{"formula": "trigonal BaFeSbO₆", "sg": "P312", "case": "magnetic moments reversed on every other (0001) plane", "xc": "r2SCAN", "magnetization M [Bohr magnetons per atom]": 0.00}
{"formula": "triclinic Zr₂CrWTa₄C₈", "sg": "P1̄", "case": "(001)-plane biaxial strain: +1.5%", "xc": "PBEsol", "magnetization M [Bohr magnetons per atom]": 0.11}
{"formula": "Mn2CoPb3", "sg": "Cmmm", "case": "on the lattice of Mn2CoSn3", "xc": "AM05", "magnetization M [Bohr magnetons per atom]": 0.84}
{"formula": "hexagonal PtRe₂Se₂Te₄", "sg": "P6̄m2", "xc": "mBEEF", "magnetization M [Bohr magnetons per atom]": 0.10}
{"formula": "trigonal Ti₃Si₅C₈", "sg": "P3m1", "xc": "LDA", "magnetization M [Bohr magnetons per atom]": 0.00}
{"formula": "trigonal Mn₂Rh₃Sb", "sg": "P3̄m1", "xc": "r2SCAN", "magnetization M [Bohr magnetons per atom]": 1.67}
{"formula": "monoclinic CaTiBr₅", "sg": "C2/c", "xc": "r2SCAN", "magnetization M [Bohr magnetons per atom]": 0.14}
{"formula": "Ru2Co3PtAl6", "sg": "P4/mmm", "xc": "PBEsol+SOC", "magnetization M [Bohr magnetons per atom]": 0.03}
{"formula": "triclinic MnPd₄", "sg": "P1̄", "case": "uniaxially strained by +1% along [010]", "xc": "SCAN+rVV10", "magnetization M [Bohr magnetons per atom]": 0.00}
{"formula": "Fe7Pd", "sg": "I4/mmm", "xc": "PBEsol", "magnetization M [Bohr magnetons per atom]": 2.28}
{"formula": "monoclinic InFeTa₂O₈", "sg": "Cm", "xc": "N12", "magnetization M [Bohr magnetons per atom]": 0.42}
{"formula": "Fe3CoPdNi", "sg": "P3m1", "xc": "LDA", "magnetization M [Bohr magnetons per atom]": 1.68}
{"formula": "rhombohedral FeCoRuGe", "sg": "R3m", "xc": "N12", "magnetization M [Bohr magnetons per atom]": 1.12, "observed": "FeCoRuGe (F-43m): saturation moment per atom = 1.25 μB (5 K, isothermal magnetisation)"}
{"formula": "MnIrCoSn", "sg": "F-43m", "case": "-1% uniaxial strain along [110]", "xc": "r2SCAN", "magnetization M [Bohr magnetons per atom]": 1.27}
{"formula": "L12 PtNi3", "sg": "Pm-3m", "case": "-1.5% uniaxial strain along [110]", "xc": "PBEsol+SOC", "magnetization M [Bohr magnetons per atom]": 0.53, "observed": "unstrained PtNi3 (Cu3Au type (L1_2), ordered, Pm-3m): saturation moment per atom = 0.38 μB (annealed, ordered; extrapolated to 0 K)"}
{"formula": "NpOI", "sg": "P4/nmm", "xc": "HSE06+D3(BJ)", "magnetization M [Bohr magnetons per atom]": 1.33}
{"formula": "monoclinic LuCoGaO₄", "sg": "Cm", "xc": "optPBE-vdW", "magnetization M [Bohr magnetons per atom]": 0.00}
{"formula": "triclinic MgCdCoAs₂O₈", "sg": "P1", "case": "(001)-plane biaxial strain: -0.8%", "xc": "PBEsol", "magnetization M [Bohr magnetons per atom]": 0.23}
{"formula": "tetragonal Rb₃RhO₄", "sg": "I4/mmm", "xc": "PBEsol", "magnetization M [Bohr magnetons per atom]": 0.25}
{"formula": "rhombohedral Co₂RuSi₂", "sg": "R3m", "xc": "PBEsol", "magnetization M [Bohr magnetons per atom]": 0.22}
{"formula": "Ba2MnP2O8", "sg": "C2/m", "case": "+1.6% biaxial strain in the (001) plane", "xc": "PBEsol", "magnetization M [Bohr magnetons per atom]": 0.38}
{"formula": "tetragonal FeCo₃Ni₃", "sg": "I4mm", "xc": "SCAN+rVV10", "magnetization M [Bohr magnetons per atom]": 1.46}
{"formula": "hexagonal CoCu₇", "sg": "P6̄m2", "xc": "BLYP", "magnetization M [Bohr magnetons per atom]": 0.14}
{"formula": "monoclinic Li₂CoS₂O₈", "xc": "r2SCAN", "magnetization M [Bohr magnetons per atom]": 0.00}
{"formula": "CoTaMo4", "sg": "Cmmm", "case": "on the lattice of TiTaMo4", "xc": "AM05", "magnetization M [Bohr magnetons per atom]": 0.32}
{"formula": "trigonal IrCo₄Ni₃", "sg": "P3m1", "xc": "HSE06", "magnetization M [Bohr magnetons per atom]": 1.40}
{"formula": "rhombohedral Mo₆Co₇", "sg": "R3̄m", "xc": "optB88-vdW", "magnetization M [Bohr magnetons per atom]": 0.16}
{"formula": "monoclinic ordered Hf₀.₅Ti₀.₅Au", "sg": "C2/m", "case": "uniaxially strained by +2.4% along [100]", "xc": "HISS", "magnetization M [Bohr magnetons per atom]": 0.41}
{"formula": "WIr2Co", "sg": "Amm2", "xc": "vdW-DF2", "magnetization M [Bohr magnetons per atom]": 0.16}
{"formula": "tetragonal MnTe", "sg": "P4/nmm", "xc": "LDA", "remark": "not the ground state", "magnetization M [Bohr magnetons per atom]": 0.77}
{"formula": "hexagonal ZrMn₆Ge₆", "sg": "P6/mmm", "case": "moments aligned in the same direction", "xc": "PBEsol", "magnetization M [Bohr magnetons per atom]": 0.89}
{"formula": "Ni2AgCu5", "sg": "C2/m", "case": "-2% biaxial strain in the (010) plane", "xc": "HSE06", "magnetization M [Bohr magnetons per atom]": 0.18}